First-principles data

hafnium chromium antimonide (HfCrSb₂) (space group P3̄m1) by PW91 (remark: not the ground state) → V/N 23 Å3/atom
tungsten phosphide (WP) (space group P6̄m2) by GGA-PBE → V/N 15 Å3/atom; vs observed: WP (Pnma): volume = 14.39 Å³/atom (diffraction)
Ta₃SiGe₄ (space group P4̄3m) by WC → V/N 24 Å3/atom
rutile GeO2 (space group P42/mnm), +0.8% biaxial strain in the (001) plane by PET-OMat-S+D3(BJ) (machine-learned potential) → V/N 10 Å3/atom; vs observed: unstrained GeO2 (P42/mnm): volume = 9.23 Å³/atom (diffraction)
ordered InP₀.₅Sb₀.₅ (space group R3m) by PET-MAD-S 1.6 (machine-learned potential) → V/N 30 Å3/atom
L12 AuAg₃ (space group Pm3̄m) by r²SCAN → V/N 17 Å3/atom
HfTi₂S₅Se (space group P3m1) by PBE+D3(BJ) → V/N 20 Å3/atom
YAlN2 (space group P-3m1) by GGA-PBEsol → V/N 11 Å3/atom
D022 NbPd3 (space group I4/mmm), +1.6% biaxial strain in the (100) plane by GGA-PBE → V/N 16 Å3/atom; vs observed: unstrained NbPd3 (I4/mmm): volume = 15.01 Å³/atom (diffraction)
ordered Hg₀.₅Mg₀.₅S (space group P3m1), +1% uniaxial deformation along [0001] by SevenNet-l3i5 (machine-learned potential) → V/N 25 Å3/atom
HfGe₂TiO₈ (space group C2/m), -2% biaxial strain parallel to (010) by PET-OMat-S (machine-learned potential) → V/N 10 Å3/atom
potassium tantalum niobium sulfide (K₂TaNbS₆) (space group R3m), at 4 GPa by GGA-PBEsol → V/N 22 Å3/atom
MnFe₃Co₂Ni₂ intermetallic (space group Fmmm) by PET-OMat-S (machine-learned potential) → V/N 12 Å3/atom
cubic Cs₃Sb, +1.6% biaxial strain parallel to (110) by PBE+D3(BJ) → V/N 50 Å3/atom
InGa3Se3S (space group P3m1), +1.5% uniaxial strain along [0001] by LDA → V/N 24 Å3/atom
ZrGe₂SiO₈ (space group P3) by GGA-PBE → V/N 20 Å3/atom
copper oxide (Cu₂O) (space group Fm3̄m) by PBE+D4 → V/N 11 Å3/atom; vs observed: Cu2O (Pn-3m): volume = 12.97 Å³/atom (diffraction)
MnFe₂ intermetallic (space group Cmmm), +1% biaxial strain parallel to (001) by GGA-PBE → V/N 11 Å3/atom
B2 CdAg by PBE+D3 → V/N 19 Å3/atom; vs observed: volume = 18.46 Å³/atom (diffraction)
ordered PtGe₀.₅Si₀.₅ (space group Pmc2₁), -1% biaxial strain parallel to (001) by MACE-MPA-0 (machine-learned potential) → V/N 16 Å3/atom
cubic SrSi₂ by PET-OMat-S (machine-learned potential) → V/N 24 Å3/atom; vs observed: volume = 23.26 Å³/atom (diffraction)
RuCo2NiSi8 (space group P4/mmm), at 4 GPa by SevenNet-l3i5 (machine-learned potential) → V/N 13 Å3/atom
Bi₂CuSn intermetallic (space group Pm) by PET-MAD-S 1.6 (machine-learned potential) → V/N 26 Å3/atom
FeAsS (space group P2₁/c) by PET-OMat-S (machine-learned potential) → V/N 14 Å3/atom; vs observed: volume = 14.62 Å³/atom (diffraction)
rock-salt TiC by MACE-MPA-0 (machine-learned potential) → V/N 10 Å3/atom; vs observed: volume = 10.13 Å³/atom (diffraction)
gallium carbide (Ga₄C) (space group P4̄3m), at 2 GPa by LDA → V/N 15 Å3/atom
Ge3N4 (space group P31c), -1.6% biaxial strain in the (0001) plane by PET-OMAD-S (machine-learned potential) → V/N 12 Å3/atom
cubic BaSnO3 (space group Pm-3m) by r²SCAN → V/N 14 Å3/atom; vs observed: volume = 13.87 Å³/atom (diffraction)
zinc-blende GaAs (space group F4̄3m) by LDA → V/N 22 Å3/atom; vs observed: volume = 22.59 Å³/atom (diffraction)
GeSnS4 (space group I-4) by MACE-MPA-0 (machine-learned potential) → V/N 27 Å3/atom
hafnium tantalum vanadium nitride (HfTaV₄N₆) (space group P3m1) by r²SCAN → V/N 9 Å3/atom
fluorite-type CoSi2 (space group Fm-3m) by PW91 → V/N 13 Å3/atom; vs observed: volume = 12.87 Å³/atom (diffraction)